Calculations on InGaAl2BAs5 (space group Cm) with B1WC yield a theoretical E_g of 1.3 eV. With LDA, we obtain for Zn2In2S2Se3 (space group P-3m1) (remark: doubtful: the gap is so narrow that the bands may be inverted) an effective mass of electrons of 0.09 m0. Calculations on copper chromium aluminum selenide (CuCr4AlSe8) (space group F-43m) with optB86b-vdW yield a net magnetization of 0.9 Bohr magnetons per atom. Calculations on SiTe (space group Cmc21) (uniaxial strain ε = -0.75% along [001]) with TASK yield a hole effective mass (harmonic mean over directions) of 0.674 m0. With PBEsol, we obtain for Ag3BiSe4 (space group P-43m) a theoretical E_g of 0.0 eV. With PBE0@PBE, we obtain for the Cs-Au compound CsAu (space group Pm-3m) (2 GPa) a theoretical E_g of 1.5 eV. In the lab, CsAu (Pm-3m) at ambient pressure shows an optical gap of 2.6 eV (optical absorption). Calculations on Ag4SbBi (space group F-43m) with SevenNet-l3i5 (machine-learned potential) yield a mean atomic volume of 21 Å^3/atom. With SevenNet-l3i5 (machine-learned potential), we obtain for Ca3SeO6 (space group R-3) a compression modulus of 106 GPa. Calculations on scandium indium nitride (ScIn3N4) (space group P-43m) with PET-MAD-S 1.6 (machine-learned potential) yield a G_Hill of 51.46 GPa, a modulus of elasticity (Hill average) of 137.0 GPa, an elastic stiffness constant C11 of 171.3 GPa, an elastic stiffness constant C12 of 117.1 GPa, an elastic stiffness constant C44 of 78.90 GPa and a Poisson's ratio (Voigt–Reuss–Hill average) of 0.331. With MACE-MPA-0 (machine-learned potential), we obtain for silver tin antimonide (AgSn2Sb) (space group R-3m) ((0001) in-plane biaxial strain of -0.5%) an E_strained − E_unstrained of 0.101 meV atom⁻¹ and a mean in-plane stress σ_∥ (positive = tensile) of -0.121 GPa. With PBEsol, we obtain for a two-dimensional structure of AgP2BiSe6 an effective mass of electrons of 0.17 m0. Calculations on the Ir-Ag compound IrAg6 (space group I4/mmm) with PET-OMat-S (machine-learned potential) yield an E_form of 0.2 eV per atom.